Simulation summary

formula	symmetry	case	method	remark	result	lab value
AlSr2Zn3	Cm	-	r2SCAN+SOC	-	average DOS within approximately ±0.2 eV of the Fermi level 0.481 states/eV per atom	-
AgC2Hf4S	P-6m2	-	optB88-vdW	-	heat of formation -1.0 eV per atom	-
Au2Br3Cl	Pm	-	HSE06+D3(BJ)	-	volume 27 Å³/atom	-
cadmium gallate	P-42m	-	HSE06 hybrid DFT	-	calculated VBM–CBM gap 3.1 eV	CdGa2O4 (Fd-3m): band gap 3.5 eV (powder, diffuse reflectance)
Sc3In2Al2N7	R-3m	+1% biaxial strain in the (0001) plane	DFT (PBEsol)	-	lowest q = 0 optical phonon frequency ν_opt (minus sign if imaginary) 73.13 cm⁻¹	-
manganese aluminum boride MAB phase	-	biaxial ε∥ = +3%, (001) plane	r2SCAN meta-GGA	-	a 2.954 angstrom; unit cell dimension b 11.37 angstrom; length of lattice vector c 2.775 angstrom; crystal density 5.645 g/cm^3; average distance from each atom to its closest neighbor 2.033 angstrom; shortest B nearest-neighbour distance 1.784 angstrom	Mn2AlB2 (orthorhombic Fe2AlB2-type MAB phase, Cmmm): a = 2.918, b = 11.038, c = 2.893 Å (single crystal, on the paper's own axes)
Cs2TeF4Cl2	I4/mmm	-	SG4	doubtful: it includes the strain energy of another functional's geometry	heat of formation -2.1 eV per atom	-
Mn2N	Pnnm	-	DFT (PBEsol)	-	total magnetic moment per atom 1.2 Bohr magnetons per atom	-
CsH5K4	C2/m	-	MACE-MPA-0 (machine-learned potential)	-	isotropic shear modulus μ (Hill approximation) 10.70 GPa; isotropic Young's modulus in the Voigt–Reuss–Hill (VRH) scheme 27.22 GPa; Hill-averaged Poisson ratio 0.272; longitudinal acoustic velocity (polycrystalline average) 4.122 km/s; isotropic aggregate VS 2.308 km/s; Debye temperature (elastic) 264.0 K	-
Ge2InO7Y	C2	-	DFT (PBEsol)	-	volume 13 Å³/atom	-
Al4MoPt2Ta	Pmmm	-	DFT (PBEsol)	-	K0 181 GPa	-
Cd3GeI8	R-3m	biaxial ε∥ = +0.5%, (0001) plane	rVV10	-	volume 37 Å³/atom	-
Zn2Al2O5	Ima2	-	r2SCAN meta-GGA	without LO-TO splitting	top zone-centre optical mode 824 cm⁻¹	-
AsBaGaRh2	I4mm	biaxial ε∥ = -1%, (100) plane	DFT (PBEsol)	without LO-TO splitting	top zone-centre optical mode 270 cm⁻¹	-
Mn3Ga2Al	Cmmm	+1.5% shear strain between [010] and [001]	DFT (PBEsol)	-	total magnetic moment per atom 1.2 Bohr magnetons per atom	-
PbSSeSn	P2/m	biaxial ε∥ = +1.6%, (010) plane	r2SCAN meta-GGA	-	E_strain 3.913 meV/atom; average in-plane stress (σxx + σyy)/2 (tensile > 0) 1.480 GPa	-
10H-zinc sulfide	-	biaxial ε∥ = -2.4%, (0001) plane	r2SCAN meta-GGA	-	calculated smallest direct gap 2.739 eV	unstrained ZnS (zinc blende, F-43m): band gap 3.7 eV
PbSb3Y4Zr4	I4mm	-	vdW-DF-C09	doubtful: it includes the strain energy of another functional's geometry	heat of formation -0.8 eV per atom	-
InPd	Pm-3m	under uniaxial strain of +2.25% in the [111] direction	r2SCAN meta-GGA	-	average DOS within approximately ±0.2 eV of the Fermi level 0.316 states/eV per atom; mean magnitude of the group velocity on the Fermi surface 11.06 10⁵ m/s; E_strain 3.342 meV/atom; uniaxial stress σ (positive in tension) 3.045 GPa	-
La2Pd2Si	Immm	-	DFT (PBEsol)	-	isotropic shear modulus μ (Hill approximation) 29.16 GPa; isotropic Young's modulus in the Voigt–Reuss–Hill (VRH) scheme 79.62 GPa; direction-averaged ωp 2.803 eV; product of resistivity and electron mean free path, averaged over directions 28.48 10⁻¹⁶ Ω m²; Hill-averaged Poisson ratio 0.365; longitudinal acoustic velocity (polycrystalline average) 4.142 km/s	-
Br8HfZr3	R3m	constrained to the HfZr3Cl8 lattice	HSE06+D3	-	calculated VBM–CBM gap 0.9 eV	-
C3TiVW	P3m1	biaxial ε∥ = +1%, (10-10) plane	PET-OMAD-S (machine-learned potential)	-	lowest q = 0 optical phonon frequency ν_opt (minus sign if imaginary) 96.07 cm⁻¹	-
Al2Cu2HfPd2Ti	P-4m2	-	r2SCAN meta-GGA	-	a 4.364 angstrom; length of lattice vector c 6.249 angstrom; crystal density 8.652 g/cm^3; average distance from each atom to its closest neighbor 2.659 angstrom	-
BCTi2	Amm2	-	N12	-	average DOS within approximately ±0.2 eV of the Fermi level 0.396 states/eV per atom; mean magnitude of the group velocity on the Fermi surface 3.941 10⁵ m/s	-
CGe3SnTi3	P3m1	-	HSE06 hybrid DFT	-	heat of formation 0.4 eV per atom	-
KNaPRb	F-43m	-	MACE-MPA-0 (machine-learned potential)	-	K0 22 GPa	-
HgMg3Te4	Amm2	-	HSE06 hybrid DFT	-	lowest q = 0 optical phonon frequency ν_opt (minus sign if imaginary) 26.68 cm⁻¹	-
mercuric bromide	P3m1	constrained to the CdBr2 lattice	rVV10	without LO-TO splitting	top zone-centre optical mode 148 cm⁻¹	-
AlGaIn2Se4	P1	+1.6% (001) biaxial strain, out-of-plane dimension fixed	r2SCAN meta-GGA	without LO-TO splitting	top zone-centre optical mode 376 cm⁻¹	-
Cd2Se3Zn	P3m1	under uniaxial strain of -2% in the [0001] direction	DFT (PBEsol)	-	E_strain 2.315 meV/atom; uniaxial stress σ (positive in tension) -1.405 GPa	-
Pb2S2SeZn	C2/c	-	DFT (PBEsol)	-	volume 23 Å³/atom	-
Ta3W6NbMo2	Immm	-	rVV10	doubtful: it includes the strain energy of another functional's geometry	heat of formation -0.1 eV per atom	-